Simulation summary

| formula | space group | case | functional | remark | result | experimental value |
|---|---|---|---|---|---|---|
| ZrCuSiAs-type LaZnAsO | - | - | DD-RSH-CAM | - | calculated minimum direct band gap 1.606 eV | band gap 1.5 eV (tetragonal ZrCuSiAs-type, quoted from earlier work) |
| RuPtCuAl | Pmmm, no. 47 | - | r2SCAN | - | average DOS within approximately ±0.2 eV of the Fermi level 0.742 states/eV per atom; mean magnitude of the group velocity on the Fermi surface 3.197 10⁵ m/s | - |
| Tl2SnPbS3 | Cm, no. 8 | - | HSE06 | - | volume 29 A^3/atom | - |
| La3YSc4Sb4 | I4mm, no. 107 | sheared by +1.8% between the [001] and [100] axes | PBEsol | - | average DOS within approximately ±0.4 eV of the Fermi level 1.167 states/eV per atom; strain-induced change in total energy 0.810 meV per atom; shear component of the stress tensor 0.519 GPa | - |
| InAl2N3 | P3m1, no. 156 | +2.25% biaxial strain in (10-10), no Poisson relaxation | PBEsol | without LO-TO splitting | ω_max(Γ) 771 cm^-1 | - |
| MgCuAgSiSe4 | I-4, no. 82 | - | PBEsol+D3(BJ)-ATM | - | conduction-band effective mass 0.12 m_0 | - |
| AgNiAu3Sn | R3m | - | HSE06 | - | E_f 0.1 eV/atom | - |
| ScZrTaO6 | P42nm | +2.4% biaxial strain in the (001) plane, other dimensions held | r2SCAN | without LO-TO splitting | ω_max(Γ) 782 cm^-1 | - |